Simulation summary

Crystal	Space group	Case	Method	Remark	Result	experiment
KZn2Ga	F-43m	-	PET-MAD-S 1.6 (machine-learned potential)	-	lowest zone-center optical phonon frequency (negative if imaginary) 54.90 cm⁻¹	-
HfNI	-	two-dimensional (2D) nanosheet, -2% in-plane biaxial strain	GGA-PBEsol	-	lowest zone-center optical phonon frequency (negative if imaginary) 61.87 cm⁻¹	-
Pd5AlI2	-	sheet	r2SCAN meta-GGA	-	lowest zone-center optical phonon frequency (negative if imaginary) 58.43 cm⁻¹	-
monoclinic ordered PtS0.5Se1.5	P2/m, No. 10	-	PET-MAD-S 1.6 (machine-learned potential)	doubtful: it includes the strain energy of another functional's geometry	E_form -0.43 eV atom⁻¹	-
RbO	Fm-3m	-	rSCAN	-	electronic density of states near the Fermi level (within about 0.2 eV) 3.707 states/eV per atom; average electron speed at the Fermi level 1.259 10⁵ m/s	-
tetragonal Na5PF2	P4/mmm, No. 123	-	DFT-LDA	-	electronic density of states near the Fermi level (within about 0.2 eV) 0.080 states/eV per atom	-
HgPbSe2	P4/mmm	on the lattice of HgPbS2	PET-MAD-S 1.6 (machine-learned potential)	without LO-TO splitting	highest Γ-point phonon frequency 148 cm⁻¹	-
monoclinic MgGeO3	Cm, No. 8	+0.5% axial strain in the [100] direction	GGA-PBEsol	-	volume per atom 10.8 Å^3/atom	unstrained MgGeO3 (C2/c): volume 10.88 Å³/atom (293 K, diffraction)